Calculated properties

Formula & Symmetry & Case & Theory & Calculated lowest direct bandgap [eV] & experiment \\
\hline
trigonal Al$_{3}$As$_{2}$Sb & P3m1, #156 & under uniaxial strain of -1.5% in the [1$\bar{1}$00] direction & DFT (r2SCAN) & 0.748 & - \\
trigonal Al$_{2}$PAs & P3m1, #156 & applied [0001]–[1$\bar{1}$00] shear of +1.2% & DFT-PBEsol & 1.788 & - \\
rhombohedral ZrIn$_{2}$PbO$_{6}$ & R32, #155 & - & HSE06@PBE & 3.430 & - \\
rhombohedral SnZnO$_{3}$ & R32, #155 & ε$_{biax}$ = -1.2% in the (0001) plane & RPBE & 1.216 & unstrained SnZnO3 (R-3): band gap 3.7 eV (powder, optical absorption) \\
hexagonal LiI & P6$_{3}$/mmc, #194 & - & GW (G0W0@PBE) & 5.915 & LiI (rock salt, Fm-3m): band gap 6.1 eV (mostly low-temperature values) \\
ice XI (H$_{2}$O) & - & - & HSE06@PBE & 7.684 & H2O (ice, P63/mmc): optical gap 7.4 eV (ultraviolet absorption edge) \\
2H delafossite CoAgO$_{2}$ & - & - & DFT (r2SCAN) & 1.311 & - \\
tetragonal Be$_{5}$S$_{4}$Se & I$\bar{4}$m2, #119 & - & hybrid DFT (HSE06) & 3.902 & - \\
monoclinic ZnTeO$_{4}$ & P2/c, #13 & - & HSE06@PBE & 2.539 & - \\
cubic SnCs$_{4}$S$_{4}$ & P$\bar{4}$3m, #215 & under uniaxial strain of +0.75% in the [110] direction & PW91 & 2.090 & - \\
monoclinic Cd$_{2}$P$_{2}$O$_{7}$ & C2/m, #12 & external pressure of 3 GPa & HSE06@PBE & 5.666 & - \\
monoclinic SnSi$_{2}$O$_{6}$ & C2, #5 & - & PBE0@PBE & 6.032 & - \\
monoclinic GeSi$_{3}$O$_{8}$ & C2, #5 & under uniaxial strain of +1.6% in the [010] direction, other dimensions fixed & HSE06@PBE & 6.809 & - \\
rhombohedral Sr$_{2}$BN$_{2}$Br & R$\bar{3}$m, #166 & - & HSE06@PBE & 4.063 & - \\
trigonal PtZrS$_{2}$Se$_{2}$ & P3m1, #156 & - & r²SCAN+D3(BJ) & 1.160 & - \\
BN & - & two-dimensional crystal & HSE06@PBE & 6.171 & - \\
monoclinic YScN$_{2}$ & P2/m, #10 & - & DFT (r2SCAN) & 0.380 & - \\
orthorhombic perovskite TiBaO$_{3}$ & - & under uniaxial strain of +2% in the [010] direction & AM05 & 2.893 & unstrained TiBaO3 (tetragonal, P4mm): smallest direct gap 3.05 eV (single crystal, 298 K, from k^2 extrapolation, optical absorption edge) \\
monoclinic Al$_{7}$GaAs$_{4}$Sb$_{4}$ & Cm, #8 & ε$_{biax}$ = +3% in the (100) plane & PBEsol+D3 & 0.271 & - \\
orthorhombic Hf$_{2}$SrBaO$_{6}$ & Imm2, #44 & applied [100]–[010] shear of +1.12% & DFT-PBEsol & 3.916 & - \\
monoclinic PtSn$_{2}$ZrSe$_{8}$ & C2/m, #12 & applied [001]–[010] shear of +4.5% & PBE0 & 1.403 & - \\
polar orthorhombic ZrO$_{2}$ & - & ε$_{biax}$ = +1% in the (001) plane & HSE06@PBE & 6.082 & unstrained ZrO2 (monoclinic, P21/c): smallest direct gap 5.3 eV (electron energy loss spectroscopy) \\
tetragonal InScN$_{2}$ & P4/mmm, #123 & under uniaxial strain of +3.6% in the [110] direction & DFT (LDA) & 0.801 & - \\
rutile (TiO$_{2}$) & - & - & PW91 & 1.850 & smallest direct gap 3.2 eV (rutile) \\